First-principles data

formula; symmetry; method; volume [Å³/atom]; measured
Au2 Ga2 Pt1 Sn2; C2/m, no. 12; r2SCAN; 20.4; -
C10H14CoN8O2; C2/m, no. 12; r2SCAN+rVV10; 10.0; volume = 10.68 Å³/atom (293 K, diffraction)
Ga8 Sr3 Zn3; Immm, no. 71; r2SCAN; 20.4; -
Cs4 O4 Th1; C2/m, no. 12; r2SCAN+rVV10; 24.9; -
C2H10N12O; P-1; r2SCAN+rVV10; 8.2; -
Al2 Mg1 Rh1; Cmcm, no. 63; r2SCAN; 16.7; -
Mg4 Ni1 Rh5; P4/mmm, no. 123; r2SCAN; 14.3; -
Cl6 F1 Li4 Mn1; I-4m2, no. 119; r2SCAN+U; 21.6; -
C1 Ta3; R-3m, no. 166; r2SCAN; 15.1; -
Mg4 Pd1; I4_1/a, no. 88; r2SCAN; 20.8; -
Co2NiPd; P4/nmm; r2SCAN; 11.8; -
Ag1 O1 Rb1; I4/mmm, no. 139; r2SCAN; 24.4; volume = 23.74 Å³/atom (diffraction)
As1 Ba6 Bi2 Se1; P2_1/c, no. 14; r2SCAN+rVV10; 43.9; -
Cr(HSeO3)(SeO3)·2H2O; Pc; r2SCAN+U+rVV10; 10.6; -
C3 Cu3 Mo4 Sc2; C2/c, no. 15; r2SCAN; 13.4; -
Ge4 Ir1 La2 Ni3; P-4m2, no. 115; r2SCAN; 17.4; -